Calculated properties

compound	space group	system	functional	remark	result	measured
β-Sn3N4	-	-	DFT-PBE	-	density 5.699 g/cm³; mean distance to the nearest neighbour 2.052 Å; lattice constant a 8.940 Å; lattice constant c 3.470 Å; shortest distance from Sn to another atom 2.048 Å	Sn3N4 (γ, spinel, Fd-3m): density = 7.42 g/cm³
cobalt palladium silicide (Co2PdSi6)	P-3m1, #164	-	DFT-PBE	-	energy of formation -0.39 eV per atom	-
YNbO4	Imm2	-	DFT-PBE	-	energy of formation -3.09 eV per atom	-
IrRh2Co9	P-62m	+2.25% biaxial strain in the (0001) plane	DFT (LDA)	doubtful: the average over energy may be far from the value at the Fermi level itself, and can even change the other way	density of states within about 0.4 eV of the Fermi level 1.299 states/eV per atom	-
rutile-type ZrO2	P42/mnm, #136	-	PET-OMat-S (machine-learned potential)	-	volume 13.1 Å³ per atom	ZrO2 (P21/c): volume = 11.72 Å³/atom (diffraction)
vanadium hafnium niobium carbide (VHf2NbC4)	Pmmm, #47	-	TPSS	-	density of states within about 0.2 eV of the Fermi level 0.399 states/eV per atom	-
potassium yttrium copper oxide (KYCuO3)	Imm2, #44	-	DFT (r2SCAN)	-	energy of formation -2.07 eV per atom	-
Bi2TeO6	R-3, #148	-	DFT-PBEsol	-	mean electron mass 0.62 electron masses	-
Sr2PbGeO6	P4/mmm	on the lattice of Sr2PbSnO6	revPBE	doubtful	density of states within about 0.2 eV of the Fermi level 0.168 states/eV per atom	-
hcp Pb	-	-	DFT (r2SCAN)	-	density of states within about 0.2 eV of the Fermi level 0.520 states/eV per atom; mean Fermi velocity 12.12 10⁵ m/s	-
ZrSeTe	-	nanosheet, uniaxial strain of +1.6% in the sheet plane, transverse to the shortest primitive vector	rSCAN	-	density of states within about 0.2 eV of the Fermi level 0.174 states/eV per atom	-
calcium titanium niobium oxide (Ca2TiNbO6)	P4/mmm, #123	-	SevenNet-l3i5 (machine-learned potential)	-	energy of formation -2.87 eV per atom	-
cubic SrNbO3	-	-	DFT (LDA)	doubtful	density of states within about 0.2 eV of the Fermi level 0.247 states/eV per atom	-
Ca2TiGeN4	I-4	-3% biaxial strain in the (001) plane	DFT-PBEsol	-	mean electron mass 0.96 electron masses	-
MnP-type FeP	Pnma	-1.5% biaxial strain in the (001) plane, other dimensions held	DFT-PBE	-	net moment 0.00 μB per atom	-
lead iron niobium oxide (Pb2FeNbO6)	P4/mmm, #123	(001) in-plane biaxial strain of -1.2%	DFT-PBE	not the ground state	net moment 0.40 μB per atom	-
Fe4WTeO12	Cmmm, #65	at the lattice parameters of Fe4TeSeO12	HSEsol	-	net moment 0.22 μB per atom	-
PtS2	P-3m1	+1% uniaxial strain along [1-100]	MACE-MPA-0+D3(BJ) (machine-learned potential)	doubtful: it relaxed to a cell whose proportions differ from the given one's by over 8%	energy relative to the unstrained cell 0.739 meV/atom; uniaxial stress, positive in tension 1.321 GPa	-
sodium zinc germanide (NaZn2Ge2)	I4/mmm, #139	+1% [001] uniaxial strain	DFT-PBEsol	-	density of states within about 0.2 eV of the Fermi level 0.191 states/eV per atom; energy relative to the unstrained cell 0.626 meV/atom; uniaxial stress, positive in tension 1.187 GPa	-
ordered Cd3Sb1.5As0.5	R-3m, #166	-	DFT-PBEsol	-	volume 28.7 Å³ per atom	-
Na4TeO5	P-1	+2.4% biaxial strain in the (001) plane	DFT-PBEsol	-	longest distance from O to its first shell of neighbours 2.086 Å; strain normal to the (001) plane -1.028 %	-
wurtzite CuI	P63mc, #186	-	DFT-PBE	doubtful	static permittivity 7.7	CuI (phase not stated): static permittivity = 6.5 (4 K)
HfZr3Ti2N6	P-3m1	-	SevenNet-l3i5 (machine-learned potential)	-	lowest optical phonon at the zone centre (negative if imaginary) 77.81 cm⁻¹	-
AlBN2	R3m, #160	-	DFT (r2SCAN)	-	lattice constant a 2.853 Å; lattice constant c 13.97 Å; density 3.330 g/cm³; mean distance to the nearest neighbour 1.643 Å; shortest distance from Al to its first shell of neighbours 1.801 Å; longest distance from Al to its first shell of neighbours 1.872 Å	-
Fe4Ni intermetallic	Fmmm, #69	-1.5% equibiaxial strain in (001), other strain components zero	EAM (force field)	-	energy relative to the unstrained cell 7.362 meV/atom; mean in-plane stress, positive in tension -6.964 GPa	-
barium nickel fluoride (BaNiF4)	Cmc21, #36	+0.75% [100] uniaxial strain	LAK	-	largest spin moment on one atom 1.784 μB	unstrained BaNiF4 (Cmc21): ordered moment = 1.96 μB (for Ni, 4.2 K, powder neutron diffraction)
chromium nickel selenide (CrNiSe2)	P-3m1, #164	+1.6% [1-100] uniaxial strain	DFT-PBEsol	-	net moment 0.57 μB per atom	-
ordered In0.4Ga0.6P	C2, #5	-	DFT-PBEsol	-	mean electron mass 0.09 electron masses	-
Föppl-structure LiO	-	+1% uniaxial deformation along [11-20], cell otherwise fixed	PET-MAD-S 1.6 (machine-learned potential)	-	energy relative to the unstrained cell 0.452 meV/atom; uniaxial stress, positive in tension 1.832 GPa	-
In2GaAlP2As2	Pm, #6	(010) in-plane biaxial strain of +2.4%	TASK	-	computed smallest direct gap 1.158 eV	-
cadmium mercury magnesium selenide (CdHgMg2Se4)	Pmm2, #25	+1.5% shear, axes [010] and [100]	RPBE	-	energy relative to the unstrained cell 0.193 meV/atom; shear stress 0.140 GPa	-
BP	Fmm2, #42	-	PBE+D2	-	density of states within about 0.2 eV of the Fermi level 0.044 states/eV per atom; energy relative to the zinc blende structure 482.8 meV/atom	-